| Compound | Space group | System | Method | Remark | Calculated band gap [eV] | measured |
|---|---|---|---|---|---|---|
| In5AlSb6 | Pm | - | LDA | - | 0.00 | - |
| ZnCuSi2O6 | Cm | - | PBEsol | - | 0.00 | - |
| Al<sub>2</sub>PAs (11-20) surface | R3m | film 9.9 angstroms in thickness | HSE06@PBE | - | 1.56 | - |
| ZnMg<sub>3</sub>O<sub>4</sub> | C2/m | - | PBE | - | 3.05 | - |
| Al<sub>2</sub>CaSi<sub>2</sub> | - | slab cut parallel to the (11-20) plane, ~8 Å thick | PBEsol | - | 0.35 | - |
| NaPd2O3 | R-3m | - | HSE06@PBE | - | 1.44 | - |
| Hg2Zn3S5 | R3m | - | HSEsol | - | 1.25 | - |
| SnGeO4 | Cmmm | (010) surface, 10.0 Å film | PBE | - | 0.84 | - |
| GeSb<sub>2</sub>SeTe<sub>3</sub> | R3m | - | HSE06 | - | 0.54 | - |
| WSeTe | P6<sub>3</sub>mc | - | r2SCAN | - | 0.92 | - |
| (100)-oriented orthorhombic Cd3SSeTe surface | Imm2 | 4.4 Å film | HSE06@PBE | - | 2.33 | - |
| TlCl (001) surface | Fm-3m | film 6.5 angstroms in thickness | PBE0@PBE | - | 5.05 | bulk TlCl (CsCl structure, Pm-3m): band gap 3.25 eV (4.2 K, indirect, X6+ to R6-) |
| zinc-blende CuCl | F-43m | (110) surface, 11.2 Å film | PBE | - | 1.54 | bulk CuCl (F-43m): band gap 3.4 eV (direct) |
| ZnMgCl<sub>4</sub> | C2/m | - | PBE+D3(BJ) | - | 4.39 | - |
| Al5InAs3P3 | P1 | - | revPBE+D3(BJ) | - | 1.54 | - |
| In2GaP3 | Imm2 | (100) surface, 4.0 Å film | PBE | - | 1.83 | - |
| CaMgSi | Pnma | (010) surface, 11.0 Å film | PBEsol | doubtful: the gap is so narrow that the bands may be crossed or inverted | 0.13 | bulk CaMgSi (Pnma): band gap 0.26 eV (photoemission) |
| β-SiC (110) surface | - | 6.2 Å thick hydrogen-passivated film | HSE06@PBE | - | 3.45 | bulk SiC (3C, F-43m): band gap 2.39 eV (298 K) |
| Sn<sub>3</sub>SeTe<sub>2</sub> | C2/m | - | LDA | - | 0.00 | - |
| PdF2-type MgF<sub>2</sub> (001) surface | - | film 7.4 angstroms in thickness | HSE06@PBE | - | 7.83 | bulk MgF2 (P42/mnm): band gap 12.4 eV (reflectance) |
| (100)-oriented orthorhombic InBAlAs3 surface | Imm2 | 5.7 Å film | HSE06 | - | 0.00 | - |
| GaAl<sub>3</sub>In<sub>4</sub>S<sub>3</sub>Se<sub>5</sub> | Pm | - | HSE06@PBE | - | 1.73 | - |
| Li2TiF6 | P42/mnm | (001) surface, 13.6 Å film | PBE | - | 4.55 | - |
| WC-type MoC (11-20) surface | - | film 10.1 angstroms in thickness | PBEsol | - | 0.00 | bulk MoC (phase not stated): band gap 0 eV (a metal, no gap) |